[PBEsol, with HSE06's band energies] ordered Cd0.5Zn0.5Se (P-4m2): weighted electron mobility μ(m*_DOS/me)^(3/2) = 35 cm²/(V s), hole weighted mobility μw (mobility × DOS mass^(3/2)) = 28 cm²/(V s), in-plane hole mobility (ab plane of a tetragonal, trigonal or hexagonal crystal) = 72 cm²/(V s), electron mobility along the c axis of a tetragonal, trigonal or hexagonal crystal = 800 cm²/(V s), ambipolar mobility μa = 120 cm²/(V s)
[r²SCAN] Pt2InGa (P21/m): net magnetic moment μ = 0.0 μB per atom
[HSE06] hexavanadium tridecaoxide (C2/m): calculated electronic band gap = 0.0 eV [observed: V6O13 (phase not stated): band gap 0.12 eV (100 K, insulating phase, approximate, angle-integrated photoemission gap, soft X-ray photoemission)]
[r2SCAN+U] NaNi2IO6 (R-3): volumetric mass density = 4.67 g/cm³, formation energy with respect to competing phases = -48 meV atom⁻¹
[Boltzmann equation in the hybrid HSE06] 3R-copper gallium oxide: off-diagonal fraction κOD/κL at 300 K from phonon Boltzmann transport at the HSE06 level = 0.52 %, κph anisotropy ratio (max/min, 300 K, HSE06-BTE) = 1.84, HSE06 Boltzmann-transport lattice thermal conductivity κl along the poorest-conducting direction at 300 K = 24.32 W/(m K), mean ratio of phonon linewidth to phonon frequency at 300 K from the Boltzmann equation with HSE06 force constants = 1.52 %, average lattice thermal conductivity at 300 K (HSE06) = 31.14 W/(m K)
[r2SCAN+D4] Bi2Se2S (R-3m): net magnetic moment μ = 0.0 μB per atom
[r2SCAN, for the best-conducting or the mean polarisation] dihafnium sulfide (Pnnm) (remark: above a zero of ε1 at 1.42 eV that is too damped to count): lowest plasmon energy for the most conductive or the average polarisation = 20.53 eV
[r²SCAN] NaAgGa6 (P4/mmm), (211) surface: vacuum work function = 3.9 eV
[r2SCAN+U, of the electrons alone, at long wavelengths] Mg3Nb2O8 (C2/c): optical anisotropy Δn = 0.110, refractive index n = 1.979
[r²SCAN] Ta5B6 (Cmmm): volume = 11 Å³/atom [observed: volume 10.61 Å³/atom (diffraction)]
[r2SCAN, with HSE06's ε∞] YZr5O12 (P1): max. Gamma-point phonon frequency (incl. LO/TO splitting) = 765 1/cm
[r²SCAN] Li2Se2 (P63/mmc), (10-12) surface: surface formation energy = 0.3 J/m2
[HSE06] chalcopyrite MgSnAs2 (I-42d): κph at 300 K along the most thermally conductive direction, from the BTE at the HSE06 level = 14.54 W/(m K)
[HSE06] Al2Te5 (C2/m): calculated smallest direct gap = 1.76 eV, calculated band-gap energy (incl. SOC) = 1.32 eV
[HSE06+D3] CuPt-ordered InGaP2 (R3m): calculated electronic band gap = 1.7 eV [observed: band gap 1.8 eV (CuPt-ordered, 298 K, approximate, spontaneously ordered sample)]
[GGA-PBEsol] DyB2C2 (P4/mbm), (101) surface plane: surface formation energy = 2.0 J/m2
[Boltzmann equation in r2SCAN+rVV10] Rb2ZrTe3 (P21/c): coherence fraction κC/(κP + κC) at 300 K from r2SCAN BTE calculations = 35.15 %, ratio of largest to smallest principal lattice thermal conductivity at 300 K from the phonon Boltzmann equation at the r²SCAN level = 2.52, lattice contribution to the thermal conductivity along the least conducting axis at 300 K, calculated by solving the BTE with the r²SCAN functional = 0.24 W/(m K), mean phonon Γ/ω at 300 K (r2SCAN BTE) = 6.27 %, isotropic average of the lattice thermal conductivity tensor at 300 K (Boltzmann transport, r2SCAN meta-GGA) = 0.38 W/(m K)
[HSE06] YSc3O6 (P21/m): phonon thermal conductivity along a at 300 K from the BTE with HSE06 force constants = 4.63 W/(m K), HSE06 phonon thermal conductivity in the b direction at 300 K from Boltzmann transport theory = 8.73 W/(m K), c-axis lattice thermal conductivity at 300 K from the Boltzmann transport equation with HSE06 = 5.42 W/(m K), phonon MFP at 50% of cumulative κL at 300 K from the HSE06 Boltzmann transport equation = 15.8 nm, isotopically pure mean κL at 300 K (HSE06, BTE) = 6.34 W/(m K), proportion of heat-carrying phonon scattering due to 4-phonon interactions at 300 K (Peierls-Boltzmann equation, HSE06 hybrid functional) = 4.4 %
[r²SCAN] Zr2Co2Pb (Cmmm): maximum local moment m_max = 1.25 Bohr magnetons, net magnetization = 0.00 T, absolute value of the spin polarization at EF = 0.00 %, energy by which FM order is favored over the best competing order = -14 meV per magnetic atom
[an optimally tuned hybrid (PBE-based, with a spin-orbit correction)] half-Heusler HfPtSn: calculated band gap indirectness (E_dir − Eg) from the optimally tuned hybrid = 1.24 eV
[r²SCAN] CaZn7O8 (P3m1): calculated electronic band gap = 1.6 eV
[r²SCAN] IrIn5 (I4/mcm): volumetric mass density = 9.37 g/cm³, formation energy with respect to competing phases = 12 meV atom⁻¹, cohesive energy = 3.37 eV per atom, density of states at the Fermi energy = 0.39 per eV per atom
[r2SCANh] Ti3W2O12 (Pbcn): volume = 16 Å³/atom
[an independent-particle absorption spectrum (r2SCAN, shifted to HSE06's gap)] Sr2CdP2 (Cmc21): calculated energy of the absorption threshold above the fundamental gap = 0.22 eV